{"formula": "Ta₃Nb₅P₈ (tantalum niobium phosphide)", "sg": "Amm2, No. 38", "case": "substitutional W on the Nb site (site 3 of 4), on 1 of 10 sublattice sites", "xc": "PET-MAD-S 1.6+D3(BJ) (machine-learned potential)", "substitution energy [eV]": 1.49}
{"formula": "intermetallic Ti₂NbAl₉ (001) surface", "sg": "Immm, No. 71", "case": "film 5.7 angstroms in thickness", "xc": "PET-MAD-S 1.6 (machine-learned potential)", "surface energy [J/m2]": 1.89}
{"formula": "intermetallic WRh₃ (100) surface", "sg": "Pmmn, No. 59", "case": "film 10.8 angstroms in thickness", "xc": "PBEsol", "vacuum work function [eV]": 5.20}
{"formula": "ZnCd₅Se₃S₃", "sg": "Pm, No. 6", "xc": "Stillinger-Weber (force field)", "modulus of rigidity (Hill average) [GPa]": 36.09, "Hill Young's modulus EH [GPa]": 90.24, "ω_max(Γ) of the simulation cell [1/cm]": 408.8, "Poisson's ratio (Hill)": 0.250, "isotropic aggregate VP [km/s]": 4.548, "vt (polycrystal) [km/s]": 2.625}
{"formula": "ScCuZrSe₄ (scandium copper zirconium selenide)", "sg": "Imma, No. 74", "case": "neutral interstitial O, 28-atom supercell, referenced to the pure elements", "xc": "r²SCAN+D3(BJ)", "remark": "doubtful: it includes the strain energy of another functional's geometry", "defect formation energy [eV]": -1.29}
{"formula": "Na2ThAg2Se4", "sg": "C2/m", "xc": "r2SCAN", "me* [mₑ]": 0.32}
{"formula": "In₅P₄Sb", "sg": "Imm2, No. 44", "xc": "mTASK", "direction-averaged hole mass mh (harmonic mean) [mₑ]": 0.298}
{"formula": "intermetallic Nb₃Zn", "sg": "Pm3̄n, No. 223", "case": "substitutional Hg on the Zn site, on 1 of 8 sublattice sites", "xc": "r2SCAN", "substitution energy [eV]": 0.33}
{"formula": "intermetallic V₃Ru", "sg": "Cmcm, No. 63", "xc": "r2SCAN", "unit-cell edge length a [angstrom]": 5.965, "b-axis lattice constant [angstrom]": 8.386, "cell length c [angstrom]": 4.207}
{"formula": "Mn₄ZnGaC₂ (manganese zinc gallium carbide)", "sg": "P6̄m2, No. 187", "case": "(112̄0) surface, film 5.7 angstroms in thickness", "xc": "HSE06", "calculated VBM–CBM gap [eV]": 0.00}
{"formula": "Cu3AsS4", "sg": "P-43m", "case": "Se substituting for As, 1 in 4", "xc": "LDA", "electronic DOS in a window of about ±0.4 eV centered on the Fermi energy [states/eV per atom]": 0.426}
{"formula": "Ga₃NPSb (010) surface", "sg": "Cm, No. 8", "case": "film 3.7 angstroms in thickness", "xc": "HISS", "E_vac − E_VBM [eV]": 6.14}
{"formula": "SbAsTe₃", "sg": "Pnma, No. 62", "case": "substitutional P on the As site, on 1 of 8 sublattice sites", "xc": "r²SCAN+D3(BJ)", "unit-cell edge length a [angstrom]": 10.20, "b-axis lattice constant [angstrom]": 4.123, "cell length c [angstrom]": 14.87, "⟨dNN⟩ (dopant site, 6-fold coordination) [angstrom]": 2.825, "relative variation of the volume per atom [%]": -0.617}
{"formula": "Si₇Ge₂Sn₅", "sg": "Cm, No. 8", "case": "neutral Si vacancy (site 1 of 7), 42-atom supercell, referenced to the pure elements", "xc": "LDA", "remark": "doubtful: it includes the strain energy of another functional's geometry", "defect formation energy [eV]": 1.44}
{"formula": "CaMg₅Se₆ (calcium magnesium selenide)", "sg": "C2/m, No. 12", "case": "neutral Ca on the Mg site (site 2 of 3), 36-atom supercell, referenced to the pure elements", "xc": "MACE-MPA-0 (machine-learned potential)", "defect formation energy [eV]": -1.43}
{"formula": "NaGaCl4", "sg": "P212121", "case": "Cd substituting for Na, 1 in 4", "xc": "N12-SX", "remark": "doubtful: the run may have ended in a false, metastable or unconverged electronic or spin state", "calculated max. energy gap near EF [eV]": 3.748, "calculated occupied-unoccupied gap [eV]": 0.000, "net spin magnetic moment per cell [μ_B]": 0.000, "maximum local spin moment [μ_B]": 0.000}
{"formula": "B2 TiRu", "case": "substitutional Ni on the Ru site, on 1 of 16 sublattice sites", "xc": "r2SCAN", "substitution energy [eV]": 1.31}
{"formula": "Nd₂CN₂O₂", "sg": "P3̄m1, No. 164", "xc": "PBEsol+SOC", "maximum local spin moment [μ_B]": 2.791, "maximum absolute local orbital moment [μ_B]": 1.656}
{"formula": "intermetallic Fr₃RbAg₄", "sg": "Pmmm, No. 47", "xc": "HSE06", "cell volume per atom [A^3/atom]": 47.5}
{"formula": "CaAuInGa", "sg": "C2/m", "xc": "PET-OMat-S (machine-learned potential)", "cell volume per atom [A^3/atom]": 22.5}
{"formula": "scheelite-type YVO4", "sg": "I41/a", "case": "Cd substituting for Y, 1 in 4", "xc": "r2SCAN", "remark": "doubtful", "calculated max. energy gap near EF [eV]": 2.890, "experiment": "undoped YVO4 (zircon, I41/amd): band gap = 3.8 eV (single crystal, optical absorption and reflectance)"}
{"formula": "CuH6N2Br", "sg": "C2/c", "case": "Te substituting for Br, 25% Te", "xc": "MS-B86bl", "calculated max. energy gap near EF [eV]": 2.111, "calculated occupied-unoccupied gap [eV]": 0.060}
{"formula": "Bi₄Se₄ICl₃", "sg": "Pm, No. 6", "xc": "r2SCAN", "cell volume per atom [A^3/atom]": 31.7}
{"formula": "BaWFeP₂ (barium tungsten iron phosphide)", "sg": "I4̄m2, No. 119", "case": "(100) surface, film 3.8 angstroms in thickness", "xc": "vdW-DF2", "total magnetic moment per atom [Bohr magnetons per atom]": 0.40}